First-principles data

PbCd3S4 (Cm) by r²SCANh -> theoretical VBM–CBM gap 2.06 eV
W3Mo (Cmmm), on the lattice of W3Cr by SevenNet-l3i5 (machine-learned potential) (remark: without LO-TO splitting) -> highest phonon wavenumber at q = 0 (without LO–TO splitting) 231 cm^-1
Hf4CN3 (I4/mmm, No. 139) by r2SCAN -> E_f -1.75 eV per atom
PdV2N (R-3m, No. 166) by PET-OMat-S (machine-learned potential) -> GH 89.68 GPa, Young's modulus (Voigt–Reuss–Hill average) 233.3 GPa, C11 339.9 GPa, C12 101.7 GPa, C13 134.6 GPa, C33 337.1 GPa
half-Heusler FeTaSb, under biaxial strain of +1.6% in the (111) plane by HSE06 -> theoretical lowest direct bandgap 2.387 eV
TiY3O (Pm-3m, No. 221) by LDA (remark: doubtful) -> atomic volume 20.2 Å³/atom
MnP-type IrSi (Pnma, No. 62) by PET-OMAD-S (machine-learned potential) -> GH 88.96 GPa, Young's modulus (Voigt–Reuss–Hill average) 235.0 GPa, νH 0.321, polycrystalline P-wave velocity 5.074 km/s, polycrystalline transverse sound velocity 2.607 km/s, elastic-constant Debye temperature TD 360.9 K
Be2KCsBr6 (Cm, No. 8), under biaxial strain of -1.5% in the (100) plane by SevenNet-l3i5 (machine-learned potential) -> ΔE vs. the undeformed cell 1.197 meV per atom, direction-averaged in-plane stress σip (positive for tension) -0.382 GPa
CrRbS2 (R3m, No. 160), +2% biaxial (10-10) strain at constant perpendicular cell length by PBEsol0 -> total magnetic moment per atom 0.75 Bohr magnetons per atom
InZr5 (P-62m, No. 189) by PET-OMat-S (machine-learned potential) -> K0 90 GPa
Mo3Ti (P4/mmm, No. 123) by r2SCAN -> K0 231 GPa
InBa3O (Pm-3m, No. 221), +3% biaxial (001) strain at constant perpendicular cell length by TM (remark: doubtful) -> ΔE vs. the undeformed cell 12.18 meV per atom
GaNiLa2 (R3m, No. 160) by HSE06 (remark: doubtful: it relaxed to a cell whose proportions differ from the given one's by over 8%) -> atomic volume 27.8 Å³/atom
Sn4Ge3Si3 (R3m, No. 160) by vdW-DF3-opt1 -> density of electronic states g(E) within roughly 0.4 eV on either side of the Fermi level 0.148 states/eV per atom
MnNiCaGe2 (I-4m2, No. 119) by HSE06 -> density of electronic states g(E) within roughly 0.2 eV on either side of the Fermi level 0.366 states/eV per atom, spin polarization near the Fermi level 14.37 %, maximum atom-resolved spin moment 4.090 μ_B
B2AsSb (R3m, No. 160) by HSE06 -> theoretical lowest direct bandgap 1.893 eV
AuRhHf2 (P4/mmm, No. 123), in the unit cell of Hf2RhZn by PBEsol -> theoretical VBM–CBM gap 0.00 eV
La2O3 (P-3m1), at 8 GPa by r2SCAN -> atomic volume 15.4 Å³/atom [observed: La2O3 (Ia-3) at ambient pressure: volume = 18.62 Å³/atom (diffraction)]
Hf6N2O (P-31m) by MACE-MPA-0 (machine-learned potential) -> GH 98.02 GPa, Young's modulus (Voigt–Reuss–Hill average) 253.4 GPa, C11 350.9 GPa, C12 139.5 GPa, C13 134.0 GPa, C33 318.7 GPa
Hg5S3Te2 (I-4m2) by r2SCAN -> E_f -0.19 eV per atom
Al3Ga3N4As2 (P3m1, No. 156) by PET-OMat-S (machine-learned potential) -> lowest optical-branch frequency at the BZ center (negative for an imaginary mode) 50.63 cm^-1
RbCsSe (P4/nmm, No. 129) by PET-OMAD-S (machine-learned potential) -> GH 5.91 GPa, Young's modulus (Voigt–Reuss–Hill average) 15.51 GPa, C11 22.87 GPa, C12 5.08 GPa, C13 10.92 GPa, C33 27.84 GPa
Sc4SnO8 (C2/m), on the lattice of Sc4GeO8 by PBEsol -> εs 13.8
Ag2KPSe4 (I-42m, No. 121) by mBJ -> average electron effective mass 0.29 m_0